First-principles data

PET-OMat-S (machine-learned potential) predicts that ordered InP0.5As0.5 [R-3m] has an atomic volume of 22.5 Å^3/atom.

rVV10 predicts that a nanosheet of Bi4SSb2Te8 [C2/m] (1-layer) has a formation energy of -0.13 eV/atom.

MACE-MPA-0 (machine-learned potential) gives the point defect O_N (site 1 of 2) in β-NaFeO2-type magnesium silicon nitride (1/16 substitution) a substitution energy of -2.13 eV.

GGA-PBEsol predicts that the point defect Se_S (q = 0) (site 3 of 5) in a sheet of S7SeSn3Ti (36 atoms/cell) has an electron affinity χ of 5.95 eV.

rev-vdW-DF2 predicts that the point defect He_i (q = 0) in α-boron [R-3m] (48-site supercell, all Δμ = 0 relative to the elemental phases) (remark: doubtful: it includes the strain energy of another functional's geometry) has a defect formation enthalpy ΔH_f of 1.52 eV.

GGA-PBEsol gives the point defect Li_Hg in ordered Cd0.5Hg0.5Te [P3m1] (1/9 substitution) a theoretical gap between the highest occupied and lowest unoccupied levels of 0.000 eV.

GFN1-xTB (tight binding) gives Si5C3Ge2 [R3m] (remark: doubtful: it relaxed to a cell whose proportions differ from the given one's by over 8%) a D(E) averaged from about 0.4 eV below to about 0.4 eV above E_F of 0.110 states/eV per atom, a G_H of 68.60 GPa, an isotropic Young's modulus in the Voigt–Reuss–Hill (VRH) scheme of 173.8 GPa, a C11 of 207.9 GPa, a C12 of 59.74 GPa and a C13 of 76.25 GPa.

HSE03 predicts that AlCo4O8Si [F-43m] has a theoretical E_gap of 0.00 eV.

PET-OMat-S (machine-learned potential) predicts that the (110) fluorite-type nickel disilicide surface (9.6 Å slab) has a γ_surf of 1.13 J m-2.

SevenNet-0 (machine-learned potential) gives AgIn2NiPd [P3m1] a K_0 of 93 GPa.

GGA-PBE gives a neutral H interstitial in Zn4S3O [P-43m] (32-atom cell) a theoretical largest energy gap near the Fermi level of 1.169 eV and a theoretical gap between the highest occupied and lowest unoccupied levels of 0.000 eV.

GGA-PBEsol predicts that the (100) As2Ga3Sb surface [I-4m2] (8.2 Å slab) has a mean NN distance of 2.477 angstrom, an extent of the slab's atomic coordinates along the surface normal of 6.797 angstrom and a minimum atomic pair distance r_min of 2.421 angstrom.

MS2 gives ordered WSe1.5Te0.5 [Pmn21] (remark: doubtful: it includes the strain energy of another functional's geometry) a formation energy of -0.43 eV/atom.

HSE06 hybrid DFT predicts that ordered Si0.5Sn0.5 [P3m1] has a theoretical largest energy gap near the Fermi level of 0.792 eV and a theoretical gap between the highest occupied and lowest unoccupied levels of 0.792 eV.

GGA-PBEsol predicts that PdSn4 [Ccce] has an atomic volume of 23.6 Å^3/atom. In the lab, it shows a volume of 23.55 Å³/atom (diffraction).

DFT-LDA predicts that the (10-10) CrN3Ti2 surface [P-3m1] (7.7 Å slab) has a net magnetization of 0.17 μ_B/atom.

GGA-PBEsol gives Au4Br3Cl [Imm2] an atomic volume of 27.0 Å^3/atom.

GGA-PBE predicts that the (001) surface of PtSn4 [Ccce] (13.1 Å film) has a mean NN distance of 2.735 angstrom, an extent of the slab's atomic coordinates along the surface normal of 11.82 angstrom and a minimum atomic pair distance r_min of 2.669 angstrom.

MACE-MPA-0 (machine-learned potential) predicts that CoNi2Si6 [P-3m1] has a formation energy of -0.41 eV/atom.

r2SCAN+rVV10 gives Ir3PdSi8 [Cmmm] (remark: doubtful: it includes the strain energy of another functional's geometry) a formation energy of -0.45 eV/atom.

PET-OMat-S (machine-learned potential) predicts that the point defect Hf_Ti (site 1 of 2) in ordered Zr0.25Ti0.75O2 [C222] (1/9 substitution) has a substitution energy of -1.51 eV.

vdW-DF predicts that HfZr4N5 [Immm] has a D(E) averaged from about 0.2 eV below to about 0.2 eV above E_F of 0.299 states/eV per atom.

r2SCAN meta-GGA predicts that the point defect In_Ag (q = 0) (site 2 of 4) in Ag9AuIn2 [P4/mmm] (24 atoms/cell) has a mean radial displacement of the defect's first coordination shell (positive outward) of 0.028 angstrom and a max. displacement of host atoms of 0.086 angstrom.

PBE+D3(BJ) gives a nanosheet of Hf2Se6Ti [C2/m] (2L) (remark: doubtful) a D(E) averaged from about 0.2 eV below to about 0.2 eV above E_F of 0.128 states/eV per atom.